DFT results

compound  symmetry  system  theory  remark  result  experiment
Hf4BN3  #221  -  LDA+SOC  -  DOS within ~0.2 eV of E_F 0.284 states/eV per atom  -
LiZn2ScO4  I-42m  -  optB88-vdW  -  average volume per atom 12 Å^3/atom  -
titanium tantalum indium carbide Ti3TaIn2C2  #156  -  r²SCAN  -  a-axis length 3.125 Å; lattice constant c 14.26 Å; crystal density 7.959 g/cm^3; average nearest-neighbour interatomic distance 2.351 Å  -
sodium bismuth selenide Na3BiSe4  #65  -  PBEsol  -  E_f -0.6 eV per atom  -
YSi2  P6/mmm  +2.4% uniaxial strain along [1-100]  HSE06  -  calculated VBM–CBM gap 0.0 eV  unstrained YSi2 (phase not stated): band gap = 0 eV (metallic, no gap)
Na3ScP2O8  #12  -  SevenNet-0+D3(BJ) (machine-learned potential)  -  bulk elastic modulus 75 GPa  -
intermetallic ScPtRhZn  #119  -  PBEsol  -  calculated VBM–CBM gap 0.0 eV  -
Ga4AlPAs4  R3m  -  PET-OMat-S+D3(BJ) (machine-learned potential)  -  Hill-averaged shear modulus G_H 40.75 GPa; isotropic Young's modulus in the Voigt–Reuss–Hill (VRH) scheme 102.4 GPa; c11 131.9 GPa; c12 42.54 GPa; c13 34.58 GPa; c33 141.8 GPa  -
magnesium thallium selenide MgTl2Se4  #111  -  PBEsol  without LO-TO splitting  highest-frequency Γ mode without LO–TO splitting 291 cm⁻¹  -
magnesium platinum copper germanide Mg4PtCuGe2  #187  -  PET-OMat-S (machine-learned potential)  -  lowest zone-center optical phonon frequency (negative if imaginary) 58.20 cm⁻¹  -
intermetallic AlNiCu2  #25  -  PBEsol  -  DOS within ~0.2 eV of E_F 0.391 states/eV per atom; average electron speed at the Fermi level 5.960 10⁵ m/s; Hill-averaged shear modulus G_H 58.03 GPa; isotropic Young's modulus in the Voigt–Reuss–Hill (VRH) scheme 156.0 GPa; direction-averaged ω_p 6.284 eV; ρ_0λ averaged over transport directions 8.820 10⁻¹⁶ Ω m²  -
intermetallic VPdAl2  #123  -  r²SCAN+SOC  -  DOS within ~0.2 eV of E_F 0.627 states/eV per atom; average electron speed at the Fermi level 3.547 10⁵ m/s  -
cristobalite-type GeO2  #92  -  r²SCAN  -  average volume per atom 15 Å^3/atom  GeO2 (P42/mnm): volume = 9.26 Å³/atom (diffraction)
Ga7P3As4  #160  -  HSE06  doubtful: it includes the strain energy of another functional's geometry  E_f -0.5 eV per atom  -
SiCl3  #148  under an applied pressure of 8 GPa  HSE06+D3  -  lowest zone-center optical phonon frequency (negative if imaginary) 61.86 cm⁻¹  -
magnesium tin lead arsenide Mg2Sn3PbAs4  #6  -  PBEsol  -  crystal density 6.263 g/cm^3; average nearest-neighbour interatomic distance 2.766 Å; a-axis length 7.021 Å; lattice constant b 4.069 Å; lattice constant c 8.787 Å; conventional-cell β 105.7 °  -